Computed values

1. Al3AsSb2 [No. 156], +1.5% strain applied along the [0001] axis: PBEsol lattice parameter a 4.234 angstrom, unit-cell edge length c 10.57 angstrom, mass per unit volume 4.040 g/cm³, mean nearest-neighbour distance 2.572 angstrom, d_min(Al–first shell) 2.486 angstrom, longest Al bond length in the first coordination shell 2.688 angstrom
2. InN, biaxial ε∥ = +2.4%, (0001) plane: PBEsol lattice parameter a 3.616 angstrom, unit-cell edge length c 5.590 angstrom, mass per unit volume 6.759 g/cm³, mean nearest-neighbour distance 2.173 angstrom, d_min(In–first shell) 2.173 angstrom, longest In bond length in the first coordination shell 2.179 angstrom [lab value: unstrained InN (P63mc): a = 3.548, c = 5.703 Å; unstrained InN (wurtzite, P63mc): density 6810 kg/m³ (300 K)]
3. YPtSb [No. 216], at 1 GPa: PBEsol lattice parameter a 6.510 angstrom, mass per unit volume 9.770 g/cm³, mean nearest-neighbour distance 2.819 angstrom, d_min(Y–first shell) 2.819 angstrom, longest Y bond length in the first coordination shell 2.819 angstrom, (V − V0)/V0 -0.870 % [lab value: YPtSb (F-43m) at ambient pressure: a = 6.516 Å (diffraction)]
4. alpha-quartz SiO2, biaxial ε∥ = +2%, (0001) plane: PBEsol lattice parameter a 5.058 angstrom, unit-cell edge length c 5.439 angstrom, mass per unit volume 2.484 g/cm³, mean nearest-neighbour distance 1.622 angstrom, d_min(Si–first shell) 1.622 angstrom, longest Si bond length in the first coordination shell 1.624 angstrom [lab value: unstrained SiO2 (α-quartz, P3121): a = 4.913, c = 5.405 Å; unstrained SiO2 (β-quartz (low-temperature, trigonal), P3121): density 2.65 g/cm³ (298 K)]
5. TiS [No. 187]: PBEsol lattice parameter a 3.222 angstrom, unit-cell edge length c 3.186 angstrom, mass per unit volume 4.635 g/cm³, mean nearest-neighbour distance 2.449 angstrom [lab value: a = 3.287, c = 3.21 Å (powder); TiS (hexagonal, P63/mmc): density 4.46 g/cm³ (theoretical density)]
6. zinc-blende CdS [No. 216]: PBEsol lattice parameter a 5.833 angstrom, mass per unit volume 4.836 g/cm³, mean nearest-neighbour distance 2.526 angstrom, d_min(S–first shell) 2.526 angstrom, longest S bond length in the first coordination shell 2.526 angstrom [lab value: a = 5.832 Å (cubic, 300 K), density 4.82 g/cm³ (cubic)]
7. stannite Cu2ZnGeSe4: PBEsol lattice parameter a 5.562 angstrom, unit-cell edge length c 11.10 angstrom, mass per unit volume 5.620 g/cm³, mean nearest-neighbour distance 2.389 angstrom [lab value: a = 5.61 Å (reported as stannite, Cu/Zn disorder likely, X-ray diffraction), density 5.48 g/cm³ (stannite, pycnometry)]
8. AlCu [No. 166]: PBEsol lattice parameter a 2.748 angstrom, unit-cell edge length c 12.22 angstrom, mass per unit volume 5.643 g/cm³, mean nearest-neighbour distance 2.582 angstrom [lab value: AlCu (body-centered orthorhombic): density 5.13 g/cm³]
9. layered LiRhO2, biaxial ε∥ = -2%, (0001) plane: PBEsol lattice parameter a 2.989 angstrom, unit-cell edge length c 14.18 angstrom, mass per unit volume 6.439 g/cm³, mean nearest-neighbour distance 2.069 angstrom, d_min(O–first shell) 2.045 angstrom, longest O bond length in the first coordination shell 2.141 angstrom [lab value: unstrained LiRhO2 (R-3m): a = 3.018, c = 14.2 Å (powder)]
10. rock-salt NbC, at 5 GPa: PBEsol lattice parameter a 4.428 angstrom, mass per unit volume 8.029 g/cm³, mean nearest-neighbour distance 2.214 angstrom, d_min(Nb–first shell) 2.214 angstrom, longest Nb bond length in the first coordination shell 2.214 angstrom, (V − V0)/V0 -1.499 % [lab value: NbC (face-centred cubic, Fm-3m) at ambient pressure: density 7.8 g/cm³; NbC (γ, fcc (rock-salt), Fm-3m) at ambient pressure: a = 4.461 Å]
11. CsCl-type MgRh [Pm-3m]: PBEsol lattice parameter a 3.083 angstrom, mass per unit volume 7.207 g/cm³, mean nearest-neighbour distance 2.670 angstrom, average bond length from Rh to its 8 closest atoms 2.670 angstrom [lab value: a = 3.099 Å (CsCl type, 298 K)]
12. wurtzite MgTe [No. 186]: PBEsol lattice parameter a 4.561 angstrom, unit-cell edge length c 7.413 angstrom, mass per unit volume 3.778 g/cm³, mean nearest-neighbour distance 2.787 angstrom [lab value: a = 4.54, c = 7.395 Å, density 3.86 g/cm³ (wurtzite, calculated (X-ray) density)]